First-principles data

DFT (r2SCAN) run on Y2Au2In (P4/mbm) finished: cell parameter a = 7.839 Å, c-axis length = 3.815 Å, density = 9.726 g/cm^3, nearest-neighbor distance averaged over all atoms = 2.934 Å
DFT (r2SCAN) run on Tl2AgSb (#38), at 1 GPa finished: cell parameter a = 4.743 Å, cell parameter along the b axis = 5.921 Å, c-axis length = 8.059 Å, density = 9.367 g/cm^3, nearest-neighbor distance averaged over all atoms = 2.874 Å, shortest Sb–neighbor distance in the first coordination shell = 2.750 Å
DFT-PBEsol run on Bi2TeO6 (Cmce) finished: cell parameter a = 5.388 Å, cell parameter along the b axis = 16.57 Å, c-axis length = 5.406 Å, density = 8.830 g/cm^3, nearest-neighbor distance averaged over all atoms = 2.073 Å
hybrid DFT (HSE06) run on LiNbO2 (P63/mmc), -1.2% uniaxial strain along [11-20] finished: cell parameter a = 2.888 Å, c-axis length = 10.43 Å, density = 5.859 g/cm^3, nearest-neighbor distance averaged over all atoms = 2.100 Å, shortest O–neighbor distance in the first coordination shell = 2.095 Å, longest O–neighbour distance in the first coordination sphere = 2.127 Å; vs expt.: unstrained LiNbO2 (P63/mmc): a = 2.9, c = 10.46 Å (experimental value quoted from earlier work)
hybrid DFT (HSE06) run on Cu2ZnSiSe4 (#31), +1% biaxial strain in the (010) plane finished: cell parameter a = 7.847 Å, cell parameter along the b axis = 6.775 Å, c-axis length = 6.545 Å, density = 5.120 g/cm^3, nearest-neighbor distance averaged over all atoms = 2.349 Å, shortest Zn–neighbor distance in the first coordination shell = 2.452 Å; vs expt.: Cu2ZnSiSe4 (Pmn21): a = 7.83, b = 6.737, c = 6.449 Å (295 K, X-ray powder diffraction, on the paper's own axes); unstrained Cu2ZnSiSe4 (orthorhombic wurtz-stannite, Pmn21): density 5.22 g/cm³ (observed)
hybrid DFT (HSE06) run on Sr3SnTe4 (Pmm2), +2% uniaxial strain along [001] finished: cell parameter a = 4.623 Å, cell parameter along the b axis = 13.28 Å, c-axis length = 4.819 Å, density = 5.007 g/cm^3, nearest-neighbor distance averaged over all atoms = 3.241 Å, shortest Sn–neighbor distance in the first coordination shell = 3.057 Å
DFT-PBEsol run on YZnAsO (P4/nmm) finished: cell parameter a = 3.910 Å, c-axis length = 8.763 Å, density = 6.077 g/cm^3, nearest-neighbor distance averaged over all atoms = 2.385 Å; vs expt.: a = 3.942, c = 8.84 Å (single crystal, single-crystal X-ray diffraction)
r2SCAN+rVV10 run on Sn2H2Cl4 (#14), at 1 GPa finished: cell parameter a = 7.429 Å, cell parameter along the b axis = 6.025 Å, c-axis length = 8.485 Å, density = 3.486 g/cm^3, nearest-neighbor distance averaged over all atoms = 2.020 Å, shortest H–neighbor distance in the first coordination shell = 1.695 Å
DFT (r2SCAN) run on YZnGa (Imm2) finished: cell parameter a = 4.346 Å, cell parameter along the b axis = 7.342 Å, c-axis length = 7.535 Å, density = 6.188 g/cm^3, nearest-neighbor distance averaged over all atoms = 2.705 Å
DFT (r2SCAN) run on SnGeSi4C4 (#8) finished: cell parameter a = 17.38 Å, cell parameter along the b axis = 3.261 Å, c-axis length = 4.786 Å, density = 4.470 g/cm^3, nearest-neighbor distance averaged over all atoms = 1.962 Å, conventional unit-cell parameter β = 105.5 degrees
hybrid DFT (HSE06) run on CdSnZn2Te4 (I-4), +0.75% biaxial strain in the (001) plane finished: cell parameter a = 6.629 Å, c-axis length = 12.56 Å, density = 5.250 g/cm^3, nearest-neighbor distance averaged over all atoms = 2.750 Å, shortest Cd–neighbor distance in the first coordination shell = 2.877 Å, longest Cd–neighbour distance in the first coordination sphere = 2.877 Å
DFT (r2SCAN) run on TiMnO3-II, -0.8% biaxial strain in the (0001) plane finished: cell parameter a = 5.134 Å, c-axis length = 13.91 Å, density = 4.730 g/cm^3, nearest-neighbor distance averaged over all atoms = 1.911 Å, shortest Mn–neighbor distance in the first coordination shell = 2.081 Å, longest Mn–neighbour distance in the first coordination sphere = 2.233 Å; vs expt.: unstrained TiMnO3 (LiNbO3 structure (TiMnO3-II), R3c): density 4.68 g/cm³; unstrained TiMnO3 (R3c): a = 5.205, c = 13.7 Å
DFT (r2SCAN) run on Zn5HgSe3Te3 (#156), at 1 GPa finished: cell parameter a = 4.189 Å, c-axis length = 20.72 Å, density = 6.048 g/cm^3, nearest-neighbor distance averaged over all atoms = 2.518 Å, shortest Hg–neighbor distance in the first coordination shell = 2.645 Å, longest Hg–neighbour distance in the first coordination sphere = 2.778 Å
DFT-PBEsol run on SrAl2HfO6 (P-6m2) finished: cell parameter a = 3.456 Å, c-axis length = 12.60 Å, density = 5.301 g/cm^3, nearest-neighbor distance averaged over all atoms = 2.036 Å
r2SCAN+D3(BJ) run on C7H8N4Te (#4) finished: cell parameter a = 4.383 Å, cell parameter along the b axis = 5.767 Å, c-axis length = 17.38 Å, density = 2.084 g/cm^3, nearest-neighbor distance averaged over all atoms = 1.208 Å, conventional unit-cell parameter β = 90.27 degrees
HSE06+D3 run on C3Cl3N3 (#15), at 4 GPa finished: cell parameter a = 12.43 Å, cell parameter along the b axis = 7.107 Å, c-axis length = 6.861 Å, density = 2.344 g/cm^3, nearest-neighbor distance averaged over all atoms = 1.442 Å, shortest N–neighbor distance in the first coordination shell = 1.320 Å
DFT-PBEsol run on Lu2NbVO8 (#5), at 4.5 GPa finished: cell parameter a = 6.929 Å, cell parameter along the b axis = 10.71 Å, c-axis length = 4.938 Å, density = 7.680 g/cm^3, nearest-neighbor distance averaged over all atoms = 1.869 Å, shortest Lu–neighbor distance in the first coordination shell = 2.206 Å
DFT (r2SCAN) run on SrIn (R-3m), started as R-3m finished: cell parameter a = 5.101 Å, c-axis length = 19.45 Å, density = 4.602 g/cm^3, nearest-neighbor distance averaged over all atoms = 3.195 Å, d_min(In–any atom) = 3.106 Å
DFT (r2SCAN) run on Cd5SSeTe3 (#160), R3m order with 29% unlike pairs finished: cell parameter a = 4.486 Å, c-axis length = 54.92 Å, density = 5.496 g/cm^3, nearest-neighbor distance averaged over all atoms = 2.697 Å
DFT-PBEsol run on Cu3VS3Te (R3m) finished: cell parameter a = 7.854 Å, c-axis length = 9.014 Å, density = 4.814 g/cm^3, nearest-neighbor distance averaged over all atoms = 2.264 Å
DFT (r2SCAN) run on Au5Sn (#155), -3% biaxial strain in the (0001) plane finished: cell parameter a = 4.976 Å, c-axis length = 15.12 Å, density = 16.95 g/cm^3, nearest-neighbor distance averaged over all atoms = 2.865 Å, shortest Au–neighbor distance in the first coordination shell = 2.856 Å, longest Au–neighbour distance in the first coordination sphere = 3.048 Å; vs expt.: unstrained Au5Sn (ζ', hcp, R32): density 17.08 g/cm³; unstrained Au5Sn (R32): a = 5.092, c = 14.333 Å (diffraction)
DFT-PBEsol run on HfTiO4 (#113), +1.6% biaxial strain in the (001) plane finished: cell parameter a = 4.779 Å, c-axis length = 6.093 Å, density = 6.931 g/cm^3, nearest-neighbor distance averaged over all atoms = 1.969 Å, shortest Ti–neighbor distance in the first coordination shell = 1.932 Å, longest Ti–neighbour distance in the first coordination sphere = 2.046 Å; vs expt.: unstrained HfTiO4 (Pbcn): density 7.21 g/cm³
r2SCAN+D3(BJ) run on C7H5Br2NO2 (#2), -1% uniaxial strain along [010] finished: cell parameter a = 4.297 Å, cell parameter along the b axis = 8.586 Å, c-axis length = 11.74 Å, density = 2.406 g/cm^3, nearest-neighbor distance averaged over all atoms = 1.238 Å, shortest Br–neighbor distance in the first coordination shell = 1.890 Å; vs expt.: C7H5Br2NO2 (P-1): a = 4.259, b = 8.674, c = 12.083 Å (single crystal, 293 K, single-crystal X-ray diffraction, on the paper's own axes)
DFT (r2SCAN) run on Hf3NbCN3 (#38), -1.5% biaxial strain in the (001) plane finished: cell parameter a = 3.151 Å, cell parameter along the b axis = 6.314 Å, c-axis length = 9.119 Å, density = 12.49 g/cm^3, nearest-neighbor distance averaged over all atoms = 2.215 Å, shortest C–neighbor distance in the first coordination shell = 2.200 Å
DFT (r2SCAN) run on W5Mo7 (#10), +2% biaxial strain in the (001) plane finished: cell parameter a = 5.582 Å, cell parameter along the b axis = 4.568 Å, c-axis length = 7.619 Å, density = 13.60 g/cm^3, nearest-neighbor distance averaged over all atoms = 2.700 Å, shortest Mo–neighbor distance in the first coordination shell = 2.698 Å
hybrid DFT (HSE06) run on CdAs2 (#98), -1% biaxial strain in the (110) plane finished: cell parameter a = 8.043 Å, c-axis length = 4.654 Å, density = 5.787 g/cm^3, nearest-neighbor distance averaged over all atoms = 2.521 Å, shortest Cd–neighbor distance in the first coordination shell = 2.703 Å, longest Cd–neighbour distance in the first coordination sphere = 2.716 Å; vs expt.: unstrained CdAs2 (I4122): a = 7.954, c = 4.678 Å; unstrained CdAs2 (tetragonal, I4122): density 5.88 g/cm³
DFT (r2SCAN) run on Sc4CoRu3C8 (#121), at 3 GPa finished: cell parameter a = 4.917 Å, c-axis length = 14.65 Å, density = 5.983 g/cm^3, nearest-neighbor distance averaged over all atoms = 1.766 Å, shortest Ru–neighbor distance in the first coordination shell = 2.109 Å, longest Ru–neighbour distance in the first coordination sphere = 2.205 Å
DFT (r2SCAN) run on YLuN2 (#164), at 16 GPa finished: cell parameter a = 3.323 Å, c-axis length = 16.30 Å, density = 9.329 g/cm^3, nearest-neighbor distance averaged over all atoms = 2.347 Å, shortest Lu–neighbor distance in the first coordination shell = 2.331 Å, longest Lu–neighbour distance in the first coordination sphere = 2.333 Å
r2SCAN+rVV10 run on W4SeTe7 (#6), +0.8% uniaxial strain along [100] finished: cell parameter a = 6.133 Å, cell parameter along the b axis = 3.508 Å, c-axis length = 14.14 Å, density = 9.320 g/cm^3, nearest-neighbor distance averaged over all atoms = 2.681 Å, shortest Te–neighbor distance in the first coordination shell = 2.719 Å
DFT (r2SCAN) run on Y3Tl (#221), +1.5% biaxial strain in the (111) plane finished: cell parameter a = 4.890 Å, density = 6.693 g/cm^3, nearest-neighbor distance averaged over all atoms = 3.429 Å, shortest Y–neighbor distance in the first coordination shell = 3.429 Å, longest Y–neighbour distance in the first coordination sphere = 3.486 Å, ε_zz (z normal to the (111) plane) = -1.021 %
DFT (r2SCAN) run on Rh4Ni3 (#8) finished: cell parameter a = 8.312 Å, cell parameter along the b axis = 3.675 Å, c-axis length = 5.831 Å, density = 11.06 g/cm^3, nearest-neighbor distance averaged over all atoms = 2.561 Å, conventional unit-cell parameter β = 97.89 degrees
r2SCAN+D3(BJ) run on C12H12N2Te2 (#2), at 2 GPa finished: cell parameter a = 6.476 Å, cell parameter along the b axis = 7.111 Å, c-axis length = 7.395 Å, density = 2.604 g/cm^3, nearest-neighbor distance averaged over all atoms = 1.215 Å, shortest C–neighbor distance in the first coordination shell = 1.079 Å